Calculated properties

VMo2 (P-3m1) by PET-OMat-S (machine-learned potential) → shear modulus (Hill average) 83.37 GPa, Young's modulus (Hill average) 223.3 GPa, energy relative to the I4/mmm structure 11.15 meV/atom, Poisson's ratio (Hill average) 0.339, longitudinal speed of sound in a polycrystal 6.177 km/s, transverse speed of sound in a polycrystal 3.047 km/s
orthorhombic SnGe3Te4 (Pmmm) by PET-OMAD-S (machine-learned potential) → shear modulus (Hill average) 28.33 GPa, Young's modulus (Hill average) 70.87 GPa, Poisson's ratio (Hill average) 0.251, longitudinal speed of sound in a polycrystal 3.612 km/s, transverse speed of sound in a polycrystal 2.083 km/s, elastic Debye temperature 229.7 K; vs observed: Ge0.75Sn0.25Te (alloy, R3m): longitudinal speed of sound 3 km/s (resonant ultrasound spectroscopy), transverse speed of sound 1.6 km/s (resonant ultrasound spectroscopy); SnGe3Te4 (alloy, R3m): shear modulus 16.5 GPa (resonant ultrasound spectroscopy at room temperature), Young's modulus 42.9 GPa (resonant ultrasound spectroscopy at room temperature), Poisson's ratio 0.29 (resonant ultrasound spectroscopy at room temperature)
monoclinic CrTa2Se4 (C2/m) by PET-OMat-S (machine-learned potential) → shear modulus (Hill average) 44.36 GPa, Young's modulus (Hill average) 109.5 GPa, Poisson's ratio (Hill average) 0.235, longitudinal speed of sound in a polycrystal 3.818 km/s, transverse speed of sound in a polycrystal 2.248 km/s, elastic Debye temperature 274.5 K
Mg2ScWO6 (C2/m) by SevenNet-0 (machine-learned potential) → shear modulus (Hill average) 69.86 GPa, Young's modulus (Hill average) 182.5 GPa, Poisson's ratio (Hill average) 0.306, longitudinal speed of sound in a polycrystal 6.811 km/s, transverse speed of sound in a polycrystal 3.599 km/s, elastic Debye temperature 530.7 K
monoclinic Sr2V3O8 (C2/m) by MACE-MPA-0 (machine-learned potential) → shear modulus (Hill average) 38.43 GPa, Young's modulus (Hill average) 103.1 GPa, Poisson's ratio (Hill average) 0.341, longitudinal speed of sound in a polycrystal 6.131 km/s, transverse speed of sound in a polycrystal 3.008 km/s, elastic Debye temperature 420.2 K
rhombohedral Mn2MoN (R-3m) by PET-OMat-S (machine-learned potential) (remark: not the ground state) → shear modulus (Hill average) 36.08 GPa, Young's modulus (Hill average) 100.7 GPa, energy relative to the P-6m2 structure 64.93 meV/atom, Poisson's ratio (Hill average) 0.396, longitudinal speed of sound in a polycrystal 5.082 km/s, transverse speed of sound in a polycrystal 2.111 km/s
triclinic YScAlIn3Te6 (P1) by PET-OMat-S (machine-learned potential) → shear modulus (Hill average) 12.22 GPa, Young's modulus (Hill average) 31.54 GPa, highest zone-centre vibration of the computed cell 319.7 cm⁻¹, energy relative to the C2 order with 40% unlike pairs 19.80 meV/atom, Poisson's ratio (Hill average) 0.290, longitudinal speed of sound in a polycrystal 2.762 km/s
orthorhombic Ti2Ag (Cmmm) by EAM (force field) → shear modulus (Hill average) 30.74 GPa, Young's modulus (Hill average) 84.06 GPa, Poisson's ratio (Hill average) 0.367, longitudinal speed of sound in a polycrystal 4.827 km/s, transverse speed of sound in a polycrystal 2.210 km/s, elastic Debye temperature 283.4 K